Simulation summary

compound, space group, system, expt., functional, remark, result
half-Heusler ScPdSb, -, -, band gap = 0.23 eV, r2SCAN+rVV10, -, calculated bandgap energy 0.33 eV
La3Au4Sn4, Immm, -, -, DFT-r2SCAN, -, shear modulus μ 39.9 GPa; Young's modulus 103 GPa
hexagonal K6VBiTe3, "P63mc, No. 186", "double counting: following, kelvin: 600", -, "PBEsol+DMFT at 600 K, paramagnetic", -, "PM-phase electronic gap within DMFT 0.5 eV; max. long-lived local moment mz (DMFT, PM phase) 2.4 μ_B; max. local √⟨m_z²⟩ (DMFT) 2.74 μ_B"
Li2NiF6, P42/mnm, -, -, r2SCAN+U, -, formation energy from the elements -2.35 eV/atom
tetragonal CsAuI3, -, -, "band gap = 1.06 eV (powder, optical absorption edge)", DFT-HSE06, -, calculated bandgap energy 1.42 eV
monoclinic AlN4Cl3, "C2/c, No. 15", -, -, r2SCAN+D4, -, formation energy from the elements -0.87 eV/atom
Na4Al3Ti3O12Cl, P-43n, -, -, DFT-r2SCAN, -, net spin moment 0.00 μB/atom
hexagonal Li2CrO3, "P6122, No. 178", -, -, r2SCAN+U, -, maximum local magnetic moment 1.57 μ_B; saturation magnetisation μ_0M_s 0.00 T; energy of the lowest non-ferromagnetic order relative to the ferromagnetic state -1 meV per magnetic atom
Mn2(CO3)(SeO3), P21/m, -, -, r2SCAN+U, -, formation energy from the elements -1.60 eV/atom
hexagonal SrTl2, "P63/mmc, No. 194", -, -, DFT-PBE, -, net spin moment 0.00 μB/atom
MnAu, P4/mmm, -, -, DFT-PBE, -, volume per atom 16.4 Å3/atom
orthorhombic lead hydroxide (Pb(OH)2), "Cmc21, No. 36", -, -, r2SCAN+rVV10, -, calculated bandgap energy 3.30 eV
tetragonal ZnCr5S8, "I-4m2, No. 119", -, -, DFT-r2SCAN, -, theoretical density 3.83 g/cm³; decomposition energy ΔEd (compound minus competing phases) 17 meV atom⁻¹; E_coh 4.07 eV/atom
rhombohedral Ba3CeNiO6, "R-3c, No. 167", -, -, DFT-r2SCAN, -, formation energy from the elements -2.80 eV/atom
rhombohedral aluminum arsenite (AlAsO3), "R-3, No. 148", -, -, r2SCAN+D4, -, formation energy from the elements -2.33 eV/atom
tetragonal Tm2Ti2O5Te2, "I4/mmm, No. 139", -, -, r2SCAN+rVV10, 4f levels left out, calculated bandgap energy 0.00 eV